First-principles data

Measurements on Ta2N (P63/mmc) find a Young's modulus of 400 GPa (film, vacuum annealed at 600 C, on sapphire, nanoindentation).
Q: What does r2SCAN meta-GGA give for Ta2N (P4/nmm, no. 129)?
A: The G is 120 GPa and the Young's modulus (Y) is 317 GPa.

Q: What does r2SCAN meta-GGA give for MgCdTeSe (R3m, no. 160)?
A: The G is 15 GPa and the Young's modulus (Y) is 41 GPa.

Q: What does r²SCAN+rVV10 give for Zn4MnTe4S (I-4, no. 82)?
A: The G is 23 GPa and the Young's modulus (Y) is 60 GPa.

Q: What does DFT (PBEsol) give for Cs2Th3Te6 (C2/m, no. 12)?
A: The G is 12 GPa and the Young's modulus (Y) is 31 GPa.

Task: estimate the DFT (PBEsol) result for orthorhombic Y2TiO5 (Pnma, no. 62).
Answer: G 69 GPa and Young's modulus (Y) 178 GPa

Task: estimate the r2SCAN meta-GGA result for quadruple perovskite Cu3Mn4ThO12.
Answer: G 99 GPa and Young's modulus (Y) 260 GPa

Task: estimate the r2SCAN meta-GGA result for ZnAlON (Pna21, no. 33).
Answer: G 79 GPa and Young's modulus (Y) 204 GPa

Q: What does r²SCAN+rVV10 give for CaCo2Si3 (I4/mmm, no. 139)?
A: The G is 70 GPa and the Young's modulus (Y) is 178 GPa.

Q: What does r²SCAN+rVV10 give for Li2BaSnTe4 (I-42m, no. 121)?
A: The G is 14 GPa and the Young's modulus (Y) is 36 GPa.

Q: What does r²SCAN+rVV10 give for HgSiF6 (R-3, no. 148)?
A: The G is 17 GPa and the Young's modulus (Y) is 44 GPa.

Experimentally, Ti5Si3 (P63/mcm) has a shear modulus of 96 GPa (single crystal, Hill average of elastic constants measured by resonance) and a Young's modulus of 225 GPa (Mn5Si3 type).
Q: What does r²SCAN+rVV10 give for Ti5Si3 (P63/mcm)?
A: The G is 104 GPa and the Young's modulus (Y) is 254 GPa.

Task: estimate the DFT (PBEsol) result for LaAuSb2 (P4/nmm, no. 129).
Answer: G 34 GPa and Young's modulus (Y) 88 GPa

Q: What does r²SCAN+rVV10 give for Na2ReBr6 (P-31m, no. 162)?
A: The G is 6 GPa and the Young's modulus (Y) is 14 GPa.

Q: What does r²SCAN+rVV10 give for LaAuZnAs2 (Cm, no. 8)?
A: The G is 30 GPa and the Young's modulus (Y) is 81 GPa.

Task: estimate the r2SCAN meta-GGA result for Hg2CdSe2S (Cmc21, no. 36).
Answer: G 14 GPa and Young's modulus (Y) 39 GPa

Task: estimate the r2SCAN meta-GGA result for Ru2VGa (Fm-3m).
Answer: G 131 GPa and Young's modulus (Y) 337 GPa